Computed values

| crystal | space group | case | theory | remark | static dielectric constant | observed |
|---|---|---|---|---|---|---|
| Ba1 Ge1 O3 | P212121 | - | r²SCAN | - | 11.1 | - |
| Be1 Ge1 Na2 Se4 | I-4 | - | r²SCAN | - | 9.4 | - |
| Cd2 Ga1 Li1 S4 | I-42m | - | GGA-PBEsol | - | 8.8 | - |
| Ac1 Cs1 Se2 | P63/mmc | - | LDA | - | 11.5 | - |
| Ag1 Bi1 Br2 Cl4 Fr2 | I4/mmm | - | r²SCAN | - | 11.3 | - |
| F6 Li1 Na1 Ti1 | P312 | - | r2SCAN+D3(BJ)-ATM | - | 9.3 | - |
| BeCu2SiS4 | I-42m | +3% biaxial strain in the (100) plane, other dimensions held | r2SCAN+D4 | - | 8.9 | - |
| tetragonal SrHfO3 | I4/mcm | +3% biaxial strain in the (001) plane, other dimensions held | r²SCAN | - | 115.6 | unstrained SrHfO3 (orthorhombic perovskite, Pnma): static permittivity 26.2 (300 K, parallel-plate capacitance) |
| Cu3PS4 | Pmn21 | -1.6% biaxial strain in the (001) plane | GGA-PBEsol | doubtful | 11.3 | - |
| zinc-blende BeSe | F-43m | (001) plane strained biaxially by +1% | LDA | - | 7.7 | - |
| SrH2PbO2BrCl | Cm | +2% uniaxial strain along [100] | GGA-PBEsol | - | 13.9 | - |
| Ag1 F4 La1 | P4/mmm | - | GGA-PBEsol | - | 10.3 | - |
| Ga2 Mg1 P4 Si1 | I-42m | - | GGA-PBEsol | - | 12.3 | - |
| Se2 Te1 Zn3 | Imm2 | (001) plane strained biaxially by -1.5% | r²SCAN | - | 9.8 | - |
| BaNb2O6 | Pbam | - | GGA-PBEsol | - | 81.3 | BaNb2O6 (hexagonal): static permittivity 42 (ceramic, at microwave frequencies) |
| Cl4 Na2 Pb1 | Cmmm | - | GGA-PBEsol | - | 9.3 | - |